DFT results

YTiTaO6 in P42nm, tetragonal was studied in HSE06 hybrid DFT, where its calculated electronic band gap equals 3.8 eV.
Co4Si in I4/m, tetragonal (ferromagnetic alignment) was studied in BEEF-vdW, where its DOS near EF (about ±0.4 eV) equals 1.240 states/eV per atom, its spin polarization near the Fermi level equals -53.83 % and its maximum local spin moment equals 1.241 μB.
Within r2SCAN+D3(BJ), C7H7IN2S in P-1 (at 2 GPa) is found to have a me* of 2.66 m_0.
Within r2SCAN meta-GGA, LaCoGa6 in P4/mmm, tetragonal is found to have an elastic constant C33 of 154.0 GPa, an elastic constant C44 of 42.22 GPa, a Voigt-Reuss-Hill Poisson ratio ν_VRH of 0.284, a polycrystalline longitudinal elastic wave velocity vl of 4.644 km s⁻¹, a transverse sound velocity vt of the polycrystalline aggregate of 2.549 km s⁻¹ and an elastic Debye temperature θD of 323.4 K.
Sc3GeN in Pm-3m, cubic was studied in DFT (PBEsol), where its E_f equals -1.3 eV atom⁻¹.
Within r2SCAN meta-GGA, Nb4Si2BC in P312 is found to have an E_f of -0.6 eV atom⁻¹.
Within vdW-DF2, Mn2IrCo2CuAl2 in Fmm2, orthorhombic is found to have a DOS near EF (about ±0.4 eV) of 0.563 states/eV per atom, a spin polarization near the Fermi level of 21.94 % and a maximum local spin moment of 2.920 μB.
CoAu3 in Pm-3m, cubic (fixed CoPt3 cell) was studied in PBEsol+DMFT, where its max. long-lived d moment (PM state) equals 1.808 μB, its maximum instantaneous local moment of a d shell equals 1.910 μB and its mass enhancement factor equals 5.581.
chalcopyrite AgGaS2 in I-42d (+1.6% biaxial strain in the (100) plane, other dimensions held) was studied in HSE06 hybrid DFT, where its calculated Eg^dir equals 2.182 eV, its reciprocal of the direction-averaged inverse hole effective mass equals 0.570 m_0, its E_strain equals 4.141 meV/atom and its mean in-plane normal stress in the tension-positive convention equals 2.026 GPa. Experiment gives unstrained AgGaS2 (I-42d) a band gap of 2.64 eV (optical absorption edge).
C26H26Br2N2O3 in P-1 was studied in r2SCAN+D3(BJ), where its min. optical phonon freq. at Γ (imag. as negative) equals 15.17 cm^-1.
Within PBEsol+DMFT, Mn3Fe2Pt in P3m1, trigonal (remark: not the ground state) is found to have a max. long-lived d moment (PM state) of 3.641 μB and a maximum instantaneous local moment of a d shell of 3.779 μB.
Within r2SCAN-L, Co3Ni in P-6m2, hexagonal is found to have a net spin moment of 1.4 Bohr magnetons per atom.
PdAl2 in Fm-3m (-1.5% biaxial strain in the (110) plane, other dimensions held) was studied in r2SCAN meta-GGA, where its average nearest-neighbour interatomic distance equals 2.525 angstrom, its shortest Pd–neighbor distance in the first coordination shell equals 2.525 angstrom and its maximum first-shell Pd–neighbour separation r_max equals 2.535 angstrom.
BiSb3S2Se2Te2 in Pm, monoclinic was studied in r2SCAN+D3(BJ), where its atomic volume equals 29 Å³/atom.
Within CAM-B3LYP+SOC, C16H4Cl4N4 in P-1, triclinic is found to have a calculated electronic band gap of 4.9 eV.
Within TPSS, O3-NaScO2 is found to have an atomic volume of 12 Å³/atom. Measurements on it find a volume of 11.77 Å³/atom (diffraction).
Within BEEF-vdW, CoAg2Sb8 in P-1, triclinic is found to have a DOS near EF (about ±0.4 eV) of 0.475 states/eV per atom.
Within PET-OMat-S+D3(BJ) (machine-learned potential), KTlCdZrS4 in I222, orthorhombic is found to have an atomic volume of 25 Å³/atom.
Within MVS, PdAu2 in Cmcm, orthorhombic is found to have a DOS near EF (about ±0.4 eV) of 0.291 states/eV per atom.
Hf6CrSn2 in P-62m, hexagonal was studied in DFT (PBEsol), where its E_f equals -0.3 eV atom⁻¹.
Within MACE-MPA-0 (machine-learned potential), Ag3Ni2F7 in I4/mmm, tetragonal (under an applied pressure of 16 GPa) is found to have an atomic volume of 12 Å³/atom.
CsHI2 in I4/mcm, tetragonal ([100] axis strained uniaxially by -0.5%) was studied in RS-DDH, where its calculated electronic band gap equals 5.9 eV.
SnGeSTe in Pm, monoclinic ([010] axis strained uniaxially by -1.5%) was studied in vdW-DF-C09, where its me* equals 0.28 m_0.
Sr3PtIn3Sn2 in P-62m, hexagonal ([0001] axis strained uniaxially by -1%) was studied in DFT-LDA, where its DOS near EF (about ±0.2 eV) equals 0.405 states/eV per atom.